Calculated properties

With LDA, we obtain for Sb2AsS2 (space group No. 12) (under biaxial strain of +4.5% in the (100) plane) a volume per atom of 24.2 Å³/atom. As measured, unstrained Sb2AsS2 (C2/m) has a volume of 24.04 Å³/atom (diffraction).